Simulation summary

NaCl-type TbAs (-2.25% biaxial strain in the (001) plane) was studied in PBE, where its density of states at the Fermi level equals 0.457 states/eV per atom, its mean Fermi velocity equals 1.668 10⁵ m/s, its spin polarisation near the Fermi level equals -71.72 % and its largest spin moment on one atom equals 5.896 μB. Measurements on unstrained TbAs (Fm-3m) find an ordered moment of 7.7 μB (powder, for Tb, neutron diffraction).

NiZnGa₂ (P3̄m1) was studied in TPSS, where its density of states at the Fermi level equals 0.507 states/eV per atom and its mean Fermi velocity equals 7.947 10⁵ m/s.

Within r²SCAN+rVV10, ordered CdS₀.₅Te₀.₂₅Se₀.₂₅ (P4mm) (remark: doubtful: it relaxed to a cell whose proportions differ from the given one's by over 8%) is found to have a density of states at the Fermi level of 0.087 states/eV per atom.

Within LDA, NbZrCN (P4/mmm) (at 12 GPa) is found to have a density of states at the Fermi level of 0.337 states/eV per atom and a mean Fermi velocity of 8.130 10⁵ m/s.

CuZnH₃ (Pm3̄m) (at 3 GPa) was studied in PBEsol, where its density of states at the Fermi level equals 0.225 states/eV per atom.

CuPdAgIn (F4̄3m) was studied in PBEsol, where its density of states at the Fermi level equals 0.326 states/eV per atom, its mean Fermi velocity equals 11.11 10⁵ m/s, its elastic constant C11 equals 134.7 GPa, its elastic constant C12 equals 138.9 GPa and its elastic constant C44 equals 65.94 GPa.

NiAs-type PtSn (-1% uniaxial strain along [11-20]) was studied in r2SCAN, where its density of states at the Fermi level equals 0.363 states/eV per atom and its mean Fermi velocity equals 10.19 10⁵ m/s.

Within r2SCAN, RhCo (P-6m2) (+1.5% biaxial strain in the (11-20) plane) is found to have a density of states at the Fermi level of 0.746 states/eV per atom, a mean Fermi velocity of 4.790 10⁵ m/s, a spin polarisation near the Fermi level of -52.30 % and a largest spin moment on one atom of 2.193 μB.

Pr₂NiTiO₆ (Fm3̄m) (at 12 GPa) was studied in RPBE+U, where its density of states at the Fermi level equals 1.886 states/eV per atom, its spin polarisation near the Fermi level equals 100 % and its largest spin moment on one atom equals 2.069 μB.

Within PBEsol, CdCu3O4 (Pm) (+2.4% biaxial strain in the (001) plane) is found to have a density of states at the Fermi level of 0.656 states/eV per atom, an energy relative to the unstrained cell of 5.269 meV/atom and a mean in-plane stress, positive in tension of 2.908 GPa.

Mn2PI (P3m1) was studied in LDA (VWN), where its density of states at the Fermi level equals 0.558 states/eV per atom, its mean Fermi velocity equals 1.700 10⁵ m/s and its largest spin moment on one atom equals 3.440 μB.

Within r2SCAN, LaYPt₄Pb₄ (P4mm) (remark: doubtful) is found to have a density of states at the Fermi level of 0.540 states/eV per atom.

TlBPAs (R3m) (on the lattice of InBPAs) was studied in PBEsol, where its density of states at the Fermi level equals 0.121 states/eV per atom.

FeMoPSb (P3m1) was studied in WC, where its density of states at the Fermi level equals 0.886 states/eV per atom, its mean Fermi velocity equals 2.390 10⁵ m/s, its spin polarisation near the Fermi level equals -50.68 % and its largest spin moment on one atom equals 1.134 μB.

CdGeS₂ (I4/mcm) (+2.4% biaxial strain in the (001) plane) was studied in revTPSS, where its density of states at the Fermi level equals 0.357 states/eV per atom.

Within rSCAN, TiGe (P4/nmm) is found to have a density of states at the Fermi level of 0.552 states/eV per atom and a mean Fermi velocity of 4.854 10⁵ m/s.